According to GGA-PBEsol, a neutral Au(i) center in Au3Ag7In2 (space group P3m1) (48-atom host supercell) has a DOS near EF (about ±0.4 eV) of 0.298 states/eV per atom.

According to r²SCAN, Ag substituting for Cd in BeCdGe2P4 (space group I-4) (1 in 5) has a lattice constant a of 5.423 Å, a unit cell dimension c of 10.74 Å, a mean dopant–neighbour distance over the 4 closest atoms of 2.427 Å and a lattice volume change on a per-atom basis of -0.675 %.

According to r²SCAN, a neutral Va(C) center (next to 6 Ta) in Ta2W3C5 (space group P-6m2) (40-atom cell, chemical potentials of the pure elements) has an E_f of 1.07 eV.

In experiments on BP (F-43m), the volume is 11.77 Å³/atom (diffraction). According to r²SCAN, zincblende boron phosphide (space group F-43m) has an average volume per atom of 11.6 Å³ per atom.

At the MACE-MPA-0 (machine-learned potential) level, Cu3Sb (space group R-3m) shows an average volume per atom of 14.9 Å³ per atom.

According to r²SCAN, Co3SiGe3 (space group Cm) has a formation energy per atom of -0.05 eV atom⁻¹.

At the GGA-PBEsol level, a Ge(Si) center (next to 2 Pd, 2 Si and 4 Ti) in ZrTi2PdSi4 (space group Pm) (12.5% Ge doping) shows a DOS near EF (about ±0.4 eV) of 0.482 states/eV per atom.

At the r²SCAN level, Ge3Bi11SeTe21 (space group P31m) shows a largest local spin magnetic moment μ_spin of 0.179 μB.

At the GGA-PBEsol level, a film, in (001) orientation, of MgRuO4 (thickness ≈ 8 Å, indexed as {101} in the underlying tetragonal cell, S substituted for the outermost O) shows a DOS near EF (about ±0.2 eV) of 0.544 states/eV per atom, a spin polarization near the Fermi level of 26.68 % and a largest local spin magnetic moment μ_spin of 0.809 μB.

According to r²SCAN+rVV10, a neutral Mn(Si) center in Zr3MnAl3Si2 (space group P-62m) (27-atom cell, chemical potentials of the pure elements) has an E_f of 2.29 eV.

At the BEEF-vdW level, a neutral Al vacancy (site 2 of 3) in In3GaAl3N7 (space group R3m) (42-atom cell, from the pure elements) (remark: doubtful: it includes the strain energy of another functional's geometry) shows an E_f of 7.71 eV.

At the AM05 level, NaBa3Nb2O9 (space group P-3m1) shows a DOS near EF (about ±0.4 eV) of 0.686 states/eV per atom.

At the r²SCAN level, a neutral Pd(Nb) center (8-fold site) in Nb8Pd (space group I4/mmm) (27-atom host supercell) shows a mean radial shift ⟨Δr⟩ of the defect's first neighbours (negative if inward) of 0.006 Å and a largest atomic shift in the host crystal of 0.082 Å.

At the r²SCAN level, Ag substituting for Pd (site 3 of 3) in Sr2Pd4Sn3As (space group P-4m2) (1 in 16) shows a substitution energy E_sub of 1.00 eV.

According to DFT-LDA, the (001) surface plane of rocksalt strontium sulfide (12.0 Å thick film) has a CBM depth below vacuum of 2.44 eV.

At the r²SCAN level, Pb substituting for Al in Ta5AlSi2 (space group Fmmm) (1 in 4) shows a DOS near EF (about ±0.4 eV) of 0.278 states/eV per atom.